Compound; Symmetry; System; observed; Method; Remark; Volume [Å3/atom]
In2Sc3P4N; Cm; -; -; PET-OMAD-S (machine-learned potential); -; 18.4
MgCa2Pt2; Immm; -; -; DFT-PBEsol; -; 21.5
AgInSe2; R-3m; -0.75% uniaxial strain along [1-100]; unstrained AgInSe2 (I-42d): volume = 27.00 Å³/atom (diffraction); PET-OMAD-S (machine-learned potential); -; 21.6
Ti2Rh2Co3Ni; Fmmm; -; -; MACE-MPA-0 (machine-learned potential); -; 12.7
BaPdGeSi2; I4mm; -; -; DFT (LDA); -; 19.6
Nb5W; Cmmm; -; -; PET-OMat-S (machine-learned potential); -; 17.9
TlNO3; R3m; -; TlNO3 (Pnma): volume = 15.61 Å³/atom (300 K, diffraction); HSE12s; -; 18.2
CsRbAgSb; Ama2; -; -; DFT (LDA); -; 35.5
Ge2BiSbSe5; Cm; -; -; SevenNet-0 (machine-learned potential); -; 28.2
monoclinic Ga2O3; -; +1.5% biaxial strain in the (010) plane; unstrained Ga2O3 (C2/m): volume = 10.44 Å³/atom (273 K, diffraction); PET-OMAD-S (machine-learned potential); -; 10.8
Au8SeF6; R-3; -; -; r²SCAN+D3(BJ)-ATM; -; 15.8
Ga4PAsSb2; Pmm2; +0.75% uniaxial strain along [010]; -; DFT-r2SCAN; -; 25.1
CsLi2Sb; R-3m; -; -; AM05; -; 32.3
NaGaSi; P6_3/mmc; -; -; SevenNet-l3i5 (machine-learned potential); -; 23.1
HfZr2PbO8; I-42m; at 2.5 GPa; -; DFT-PBEsol; -; 11.4
SrMgNH; R3m; -; -; TPSS; -; 15.3
Na2ZrF6; P-62m; -; Na2ZrF6 (P21/c): volume = 13.34 Å³/atom (diffraction); DFT-PBEsol; -; 11.3
Ca3Al2As4; C2/c; +1.2% biaxial strain in the (010) plane; -; DFT-PBEsol; -; 24.1
Ni2TaPO7; Cm; -; -; DFT-r2SCAN; not the ground state; 11.8
Pd4Cu; Fmmm; -; -; DFT-HSE06; -; 14.4
Sr2PtO4; Cmmm; -; -; r²SCAN+D3(BJ)-ATM; -; 16.7
YGa; Cmcm; -; volume = 23.79 Å³/atom (diffraction); DFT (LDA); -; 22.3
Cr3WSb8; P422; -; -; DFT-r2SCAN; -; 21.9
Ca2SSe; P4/mmm; -0.75% biaxial strain in the (001) plane; -; PET-OMat-S+D3(BJ) (machine-learned potential); -; 23.6